Simulation summary

crystal	space group	case	method	remark	result	experiment
ScCoTeSe	P3m1	-	LDA	-	volume per atom 18 Å^3/atom	-
GeSi₅	C2/m	-	PET-OMAD-S (machine-learned potential)	-	Debye temperature from elastic constants 496.1 K	-
ordered Zr₁.₅Ti₀.₅N	Amm2	-	PET-MAD-S 1.6 (machine-learned potential)	without LO-TO splitting	top zone-centre optical mode 543 cm-1	-
CSi₃	R3m	Sb-on-C substitution, 1 of 7 replaced	revTPSS	-	near-Fermi-level density of states (DOS, window half-width ≈ 0.4 eV) 0.196 states/eV per atom	-
AgCsF₃	I4/mcm	-	r2SCAN	-	lattice constant a 6.357 Å; lattice constant c 8.694 Å	a = 6.489, c = 8.52 Å (powder, X-ray diffraction)
MnSbS₃	R-3	neutral S vacancy defect, periodic cell with 30 atoms	rVV10	-	net μ_spin per cell 0.000 μ_B; highest spin magnetic moment among all atomic sites 3.088 μ_B	-
LiNaSiH₆(110)	F-43m	10.0 Å thick layer	LDA	-	EA 3.2 eV	-
damiaoite (In₂Pt)	-	Mg-on-In substitution, 25% Mg doping	PBEsol	-	near-Fermi-level density of states (DOS, window half-width ≈ 0.4 eV) 0.395 states/eV per atom	-
Sb₄Se₃TeS₂	Pm	-	PBE+D3(BJ)	-	average nearest-neighbor distance around Te (CN = 3) 2.964 Å; average nearest-neighbor distance around S (CN = 3) 2.776 Å	-
PdPt₅Si₃	C2	Co-on-Pd substitution, 1 of 4 replaced	PET-OMat-S (machine-learned potential)	-	energy of substitution 0.4 eV	-
Ni₃Pt₂Co(100)	C2/m	6.4 Å thick layer	PET-OMat-S (machine-learned potential)	-	surface energy 1.4 J m⁻²	-
LiCuS	P42/mmc	-	PBE+D3	doubtful: it includes the strain energy of another functional's geometry	ΔH_f -0.8 eV per atom	-